Computed values

We ran PET-OMAD-S (machine-learned potential) on tetragonal YScPb (I4/mmm, #139) and found that its mean atomic volume is 26.4 Å3/atom. When V2CO (R-3m) (at 3 GPa) is calculated with PBE, the density of states at the Fermi level is 0.505 states/eV per atom and the average Fermi velocity is 4.292 10⁵ m/s. We ran LDA on tetragonal ordered PbHf₀.₅Zr₀.₅O₃ (P4/mmm, #123) (at p = 4 GPa) and found that its wavenumber of the lowest-lying optical phonon at the Brillouin zone centre (negative if imaginary) is -137.6 1/cm. When Mg2Zn5O7 (Cm) is calculated with SevenNet-0 (machine-learned potential), the incompressibility is 125 GPa. When a sheet of GeSe is calculated with HSE06@PBE, the electron affinity (EA) is 3.22 eV. When unstrained KF (Fm-3m) is measured, the band gap is 10.8 eV. When cubic KF (Fm-3m, #225) (+1.5% strain applied along the [111] axis) is calculated with PBEsol, the theoretical minimum direct band gap is 6.091 eV. When orthorhombic TiF₂Cl₂ (Cmmm, #65) (biaxially strained by +1% in the (010) plane, cell otherwise fixed) is calculated with r2SCAN+D3(BJ), the strain energy is 1.885 meV atom⁻¹ and the avg. in-plane stress (+ = tension) is 1.645 GPa. When IrO2 (P42/mnm) is measured, a = 4.499, c = 3.146 Å (rutile) and the density is 11.7 g/cm³ (tetragonal, 298 K). When tetragonal IrO₂ (P4₂/mnm, #136) is calculated with r²SCAN, the lattice constant a is 4.487 Å, the lattice constant c is 3.162 Å, the crystal density is 11.70 g cm⁻³, the mean distance to the closest neighbouring atom is 1.958 Å, the minimum first-shell distance around Ir is 1.958 Å and the maximum distance from Ir to its first-shell neighbors is 1.994 Å. Experiment gives unstrained SiO2 (quartz, P3121) a band gap of 9.0 eV (approximate). When low quartz (SiO₂) (+0.8% (0001) biaxial strain) is calculated with PW91, the theoretical energy gap is 6.16 eV. We ran PBE on trigonal PtNi₂Si₆ (P-3m1, #164) and found that its density of states within about 0.2 eV of the Fermi energy is 0.300 states/eV per atom. When tetragonal SrCoSO₂ (P4/mmm, #123) is calculated with LDA, the crystal density is 5.277 g cm⁻³, the mean distance to the closest neighbouring atom is 2.149 Å, the lattice constant a is 3.863 Å, the lattice constant c is 4.442 Å and the average Co-site bond length (4 nearest neighbors) is 1.931 Å. We ran r²SCAN on a sheet of SnSe2 (remark: without LO-TO splitting) and found that its highest phonon wavenumber at q = 0 (without LO–TO splitting) is 261 1/cm. We ran Stillinger-Weber (force field) on trigonal Hg₃Zn₃S₅Se (P3m1, #156) (+2% (0001) biaxial strain) and found that its mean atomic volume is 23.3 Å3/atom. We ran PBEsol on trigonal CaZn₂P₂ (P-3m1, #164) (uniaxial strain ∥ [0001]: -3%, transverse dimensions constant) (remark: without LO-TO splitting) and found that its highest phonon wavenumber at q = 0 (without LO–TO splitting) is 312 1/cm. When rhombohedral PtCo₅Al₂ (R-3m, #166) is calculated with PET-OMat-S (machine-learned potential), the G_Hill is 39.92 GPa, the Young's modulus E in the Hill approximation is 111.8 GPa, the C11 is 305.4 GPa, the C12 is 149.0 GPa, the C13 is 105.6 GPa and the C33 is 346.5 GPa. When Li3Ag (Fm-3m) is calculated with MACE-MPA-0 (machine-learned potential), the incompressibility is 21 GPa.